Simulation summary

## Si3C2Sn [I-4m2]
PBE results
V/N: 15.6 Å³ per atom

## iridium, under biaxial strain of +0.75% in the (111) plane
LAK results
V/N: 14.8 Å³ per atom
experiment: unstrained Ir (Fm-3m): volume 14.15 Å³/atom (diffraction)